First-principles data

Cd5MgS5Se (P3m1) by PBEsol -> orientationally averaged effective hole mass (harmonic average) 0.395 m_0
MnFePt<sub>2</sub> (Pmmm) by PBEsol (remark: doubtful: it includes the strain energy of another functional's geometry) -> formation energy per atom -0.29 eV atom⁻¹
SnSiC2 (P-4m2), +1.6% uniaxial strain along [100] by WC -> effective mass of electrons 0.30 m_0
D019 Mg<sub>3</sub>Cd by PBE (remark: doubtful) -> density of states N(E) averaged over approximately E<sub>F</sub> ± 0.2 eV 0.312 states/eV per atom
AuInSn2 (P-3m1) by PBE -> lattice parameter a 4.512 angstrom, length of lattice vector c 6.260 angstrom, crystallographic density D<sub>x</sub> 8.265 g/cm3, average distance from each atom to its closest neighbor 2.928 angstrom
TaNbW<sub>2</sub>O<sub>8</sub> (Pm) by r²SCAN -> lattice parameter a 4.964 angstrom, lattice parameter b 2.768 angstrom, length of lattice vector c 9.938 angstrom, crystallographic density D<sub>x</sub> 9.358 g/cm3, average distance from each atom to its closest neighbor 1.981 angstrom, interaxial angle β in the conventional cell 90.07 °
Li<sub>2</sub>HfMoO<sub>6</sub> (R3), (0001) in-plane biaxial strain of +1.6%, no out-of-plane cell relaxation by HSE06 -> calculated minimum vertical band gap 4.628 eV
Al<sub>2</sub>PSb (P3m1) by PBE -> volume per atom 25.2 A^3/atom
CoPtNi<sub>2</sub>Si<sub>4</sub> (Pm), +1.6% uniaxial strain parallel to [100] by PBE -> density of states N(E) averaged over approximately E<sub>F</sub> ± 0.2 eV 0.283 states/eV per atom, strain-induced change in total energy 1.379 meV atom⁻¹, stress along the uniaxial loading direction (positive for tension) 2.114 GPa
cubic K<sub>2</sub>SnBr<sub>6</sub> (Fm-3m) by PET-MAD-S 1.6 (machine-learned potential) -> E − E(P4/mnc) 9.09 meV atom⁻¹
SiC (P-6m2) by r²SCAN (remark: doubtful: it includes the strain energy of another functional's geometry) -> E − E(P3m1) 1479 meV atom⁻¹
CuFe (P-6m2), (10-10) plane strained biaxially by -2% by PBE -> volume per atom 11.8 A^3/atom
Nb<sub>2</sub>WMo<sub>2</sub> (R-3m) by PBEsol -> formation energy per atom -0.09 eV atom⁻¹
Pb2ZrNbO6 (R3m) by AM05 -> density of states N(E) averaged over approximately E<sub>F</sub> ± 0.2 eV 0.368 states/eV per atom
FeCoPd<sub>2</sub> (Fm-3m) by PBEsol -> formation energy per atom 0.15 eV atom⁻¹
Ca2CdSnF8 (P4mm) by PBE+D3(BJ) -> orientationally averaged effective hole mass (harmonic average) 3.247 m_0
Ga<sub>3</sub>AlAs<sub>4</sub> (Cc) by PBE+D3(BJ) -> calculated band gap 0.67 eV; vs experiment: Ga0.75Al0.25As (alloy, F-43m): band gap = 1.81 eV (film, 300 K, direct, reflectivity)
Pd<sub>4</sub>GeSi<sub>3</sub> (Pm), (001) plane strained biaxially by +3.6% by PBE -> volume per atom 16.1 A^3/atom
β-Co, non-spin-polarized by PBEsol -> density of states N(E) averaged over approximately E<sub>F</sub> ± 0.4 eV 2.163 states/eV per atom, energy difference ΔE relative to the calculation started from ferromagnetic (FM) order 129.3 meV per Co atom
rutile SnO<sub>2</sub> (P4<sub>2</sub>/mnm) by rigid-ion Morse (force field) -> shear modulus (VRH average) 116.7 GPa, polycrystalline Young's modulus (Hill) 296.1 GPa, elastic tensor component C<sub>11</sub> 302.1 GPa, elastic tensor component C<sub>12</sub> 187.9 GPa, elastic tensor component C<sub>13</sub> 131.3 GPa, elastic tensor component C<sub>33</sub> 421.6 GPa; vs experiment: shear modulus = 101.8 GPa (single crystal, average of measured elastic constants), Young's modulus = 233 GPa, C11 = 261.7 GPa (single crystal), C12 = 177.2 GPa (cassiterite (rutile structure), 298 K), C13 = 156 GPa (single crystal, ultrasonic pulse superposition), C33 = 449.6 GPa (single crystal)
GeSiO4 (I41md), +2.25% uniaxial strain along [001], other dimensions held by PBE0@PBE -> calculated minimum vertical band gap 5.307 eV
K<sub>4</sub>CdAsP (R3m) by HSE06@PBE -> calculated minimum vertical band gap 1.402 eV
RuIrCo (P3m1), at 12 GPa by SevenNet-0 (machine-learned potential) -> volume per atom 12.7 A^3/atom
GeSi<sub>3</sub>C<sub>3</sub>Sn (Cm), (100) in-plane biaxial strain of +1%, no out-of-plane cell relaxation by PBE -> density of states N(E) averaged over approximately E<sub>F</sub> ± 0.2 eV 0.129 states/eV per atom, strain-induced change in total energy 2.846 meV atom⁻¹, ⟨σ<sub>∥</sub>⟩ (tension positive) 3.318 GPa